{"compound": "LaPd4Zn", "space_group": "Cmmm, No. 65", "method": "HISS", "remark": "without LO-TO splitting", "highest-frequency Γ mode without LO–TO splitting [1/cm]": 245}
{"compound": "Ti7Cr", "space_group": "Cmmm, No. 65", "method": "PBEsol", "remark": "without LO-TO splitting", "highest-frequency Γ mode without LO–TO splitting [1/cm]": 267}
{"compound": "Ga4Al3PAs6", "space_group": "R3m, No. 160", "method": "HSE06", "remark": "without LO-TO splitting", "highest-frequency Γ mode without LO–TO splitting [1/cm]": 413}
{"compound": "TiV2Co6Sn3", "space_group": "Immm", "system": "at 8 GPa", "method": "PET-OMat-S (machine-learned potential)", "remark": "without LO-TO splitting", "highest-frequency Γ mode without LO–TO splitting [1/cm]": 283}
{"compound": "KAuBr2", "space_group": "P6_3/mmc, No. 194", "system": "lattice fixed to that of KAuCl2", "method": "HSE06", "remark": "without LO-TO splitting", "highest-frequency Γ mode without LO–TO splitting [1/cm]": 272}
{"compound": "MnTe2", "space_group": "P6_3/mmc, No. 194", "expt.": "MnTe2 (Pa-3): highest zone-centre phonon = 183 cm⁻¹ (single crystal, polarised Raman scattering)", "method": "LDA", "remark": "not the ground state; without LO-TO splitting", "highest-frequency Γ mode without LO–TO splitting [1/cm]": 231}
{"compound": "Sc6AsPS4", "space_group": "C2/m, No. 12", "method": "r2SCAN", "remark": "without LO-TO splitting", "highest-frequency Γ mode without LO–TO splitting [1/cm]": 341}
{"compound": "ZnInGaSe3Te", "space_group": "P1, No. 1", "method": "PBEsol", "remark": "without LO-TO splitting", "highest-frequency Γ mode without LO–TO splitting [1/cm]": 237}
{"compound": "NaSr2CsCl6", "space_group": "R3", "method": "PET-OMAD-S (machine-learned potential)", "remark": "without LO-TO splitting", "highest-frequency Γ mode without LO–TO splitting [1/cm]": 238}
{"compound": "Sc3In3TiSe8", "space_group": "R-3m, No. 166", "method": "PBEsol", "remark": "without LO-TO splitting", "highest-frequency Γ mode without LO–TO splitting [1/cm]": 287}
{"compound": "CsBi2F7", "space_group": "Cmmm, No. 65", "method": "PET-MAD-S 1.6 (machine-learned potential)", "remark": "without LO-TO splitting", "highest-frequency Γ mode without LO–TO splitting [1/cm]": 448}
{"compound": "Pb5GeSn4", "space_group": "I-4m2", "system": "at 4 GPa", "method": "r2SCAN", "remark": "without LO-TO splitting", "highest-frequency Γ mode without LO–TO splitting [1/cm]": 194}
{"compound": "Li4AgCl5", "space_group": "R3m, No. 160", "system": "-1% uniaxial deformation along [1-100]", "method": "PBEsol", "remark": "without LO-TO splitting", "highest-frequency Γ mode without LO–TO splitting [1/cm]": 419}
{"compound": "Hg5S2Te3", "space_group": "I-4m2, No. 119", "method": "PBEsol", "remark": "without LO-TO splitting", "highest-frequency Γ mode without LO–TO splitting [1/cm]": 235}
{"compound": "TiHf2B6", "space_group": "P6/mmm, No. 191", "method": "PBEsol", "remark": "without LO-TO splitting", "highest-frequency Γ mode without LO–TO splitting [1/cm]": 891}
{"compound": "TiTaPdAl3", "space_group": "Amm2", "method": "PBEsol", "remark": "without LO-TO splitting", "highest-frequency Γ mode without LO–TO splitting [1/cm]": 353}